Computed values

1. β-cristobalite silicon(IV) oxide (space group I-42d, no. 122): GW (G0W0@PBEsol) computed smallest direct gap 8.853 eV [lab value: SiO2 (P42/mnm): optical gap = 8.75 eV (single crystal, 290 K, optical absorption threshold)]
2. CaAg2In (space group Fm-3m, no. 225): TPSS volume 21.4 Å³/atom
3. In2VAsO8 (space group Amm2): r2SCAN highest zone-centre vibration of the computed cell 939.9 cm⁻¹, energy of mixing from InVO4 and InAsO4 in the Cmcm structure 2.493 meV/atom
4. calcium wolframate (space group P2/c, no. 13), +0.8% biaxial strain in the (100) plane: r2SCAN longest distance from O to its first shell of neighbours 2.382 Å, strain normal to the (100) plane -0.594 %
5. InGa5Bi6 (space group P3m1, no. 156): BEEF-vdW (remark: without LO-TO splitting) highest zone-center phonon 162 cm-1
6. Ti6Zn2As (space group P-62m): r2SCAN formation energy -0.40 eV/atom
7. La2YAlO6 (space group R-3, no. 148): HSE06 computed band gap 6.20 eV
8. CdInPTe (space group R3m, no. 160): PET-OMat-S (machine-learned potential) lowest optical phonon at the zone centre (negative if imaginary) 34.30 cm⁻¹